Compound; Space group; experiment; Method; Volume [Å³/atom]
BaTiO3; Pm-3m; volume 12.89 Å³/atom (diffraction); SevenNet-0 (machine-learned potential); 13.1
AlGa3PAs2Sb; Cm; -; GGA-PBEsol; 23.4
IrSn2; Fm-3m; volume 21.22 Å³/atom (diffraction); PBE+rVV10L; 21.8
PdAu4; C2/m; -; GGA-PBEsol; 16.5
ZnGeN2; R3m; ZnGeN2 (Pna21): volume 11.40 Å³/atom (diffraction); MACE-MPA-0+D3(BJ) (machine-learned potential); 11.8
Bi2TeSSe; Pm; -; RPBE+D3; 30.5
BN; P-6m2; BN (F-43m): volume 5.91 Å³/atom (diffraction); rVV10; 9.1
ScNbSiGe; Pmc21; -; GGA-PBEsol; 16.5
orthorhombic BaBr2; Pnma; volume 33.90 Å³/atom (diffraction); r²SCAN; 34.5
W3Al; Immm; -; GGA-PBE; 15.8
Ag2CuIn; I-4m2; -; GGA-PBEsol; 16.4
AuAgSn2; P-3m1; -; DFT-LDA; 21.9